| Crystal | Symmetry | System | Method | Remark | Mean atomic volume [Å^3/atom] | observed |
|---|---|---|---|---|---|---|
| Cl₅Cs₂Tl | I4mm, no. 107 | +0.75% uniaxial deformation along [110] | r2SCAN | - | 37.1 | unstrained Cl5Cs2Tl (Pnma): volume 32.49 Å³/atom (diffraction) |
| CuGeTm | P6₃mc, no. 186 | +2.4% uniaxial deformation along [112̄0] | PBEsol | - | 18.3 | - |
| MnGaAl2 | I4/mmm | - | HSE06 | doubtful | 16.0 | - |
| C₅Mo₃VW | Amm2, no. 38 | - | r2SCAN | - | 10.2 | - |
| Ba₃Ge₄ | Immm, no. 71 | P = 1.5 GPa | PET-OMAD-S (machine-learned potential) | - | 28.5 | Ba3Ge4 (Cmmm) at ambient pressure: volume 31.12 Å³/atom (diffraction) |
| Ba₄Hf₃O₁₂Ru | P4/mmm, no. 123 | - | PBEsol | doubtful | 13.8 | - |
| ZrRh | Cmmm | - | PET-MAD-S 1.6 (machine-learned potential) | - | 17.8 | ZrRh (Pm-3m): volume 17.89 Å³/atom (diffraction) |
| La₆O₂Sn₃ | I4/mmm, no. 139 | +2.4% biaxial strain parallel to (001) | PBEsol | - | 29.0 | - |
| Al₂InPo₄Tl | P4/nbm, no. 125 | - | r2SCAN | - | 33.6 | - |
| FeNi₄SnZn₂ | P4/mmm, no. 123 | - | r2SCAN | not the ground state; doubtful | 12.5 | - |
| PbSc | Pnma, no. 62 | - | HSE06 | - | 25.1 | - |
| Hg2SO4 | P2/c | - | r²SCAN+D3(BJ) | - | 16.6 | volume 16.59 Å³/atom (295 K, diffraction) |